Simulation summary

According to r2SCAN meta-GGA, the (111̄) face of SrTi₃O₇ (P2₁/m) has a surface energy σ of 0.98 J m⁻².
At the r2SCAN+rVV10 level, Mg₈Hg₃MoSbTe₁₁ (P1) shows a bulk modulus K of 39 GPa.
According to r2SCAN+rVV10, YMgInS₄ (P4₁22) has a heat of formation of -1.60 eV/atom.
At the r2SCAN+rVV10 level, Cs₂MgIr₈Al₅Ge₂ (I4/mmm) shows a total magnetic moment per atom of 0.00 Bohr magnetons per atom.
At the r2SCAN+rVV10 level, Be₃Si₃B₂As₈ (P4̄) shows an average volume per atom of 17.4 Å^3/atom.
At the r2SCAN meta-GGA level, the (010) face of TaSn₂ (Fddd) shows a WF of 4.15 eV.
According to r2SCAN meta-GGA, Zr₅In₄ (I4/mmm) has an average volume per atom of 22.2 Å^3/atom.
According to r2SCAN meta-GGA, TiMoAl6 (Cmmm) has a bulk modulus K of 134 GPa.
According to HSE06 hybrid DFT, Cu₂CdSiTe₂S₂ (C2) has a heat of formation of -0.45 eV/atom.
At the r2SCAN meta-GGA level, Bi₂Fe₄O₉ (Pbam) shows a bulk modulus K of 89 GPa. Measurements on it find a bulk modulus of 74 GPa (X-ray diffraction in a diamond anvil cell).
At the rev-vdW-DF2 level, GeMo₂Te₄Cl₂ (P3̄m1) shows an average volume per atom of 25.7 Å^3/atom.
According to r2SCAN+rVV10, Cs₂GeTe₃ (C2/m) has a total magnetic moment per atom of 0.00 Bohr magnetons per atom.
According to r2SCAN meta-GGA, Nd₅Pt₃ (P6₃/mcm) (remark: 4f moments left out) has a total magnetic moment per atom of 0.00 Bohr magnetons per atom.
According to r2SCAN+rVV10, Rb₄PbSnGe₂ (I4̄) has a bulk modulus K of 15 GPa.
At the HSE06 hybrid DFT level, In₂Si₂O₇ (C2/m) shows a calculated direct band gap of 4.82 eV, a density ρ of 5.01 g/cc and an energy above the lowest-energy combination of other phases of -12 meV per atom. Experimentally, In2Si2O7 (C2/m) has a density of 5112 kg/m³.
According to r2SCAN meta-GGA, MgAl₂SnAs₄ (I4̄) has a bulk modulus K of 64 GPa.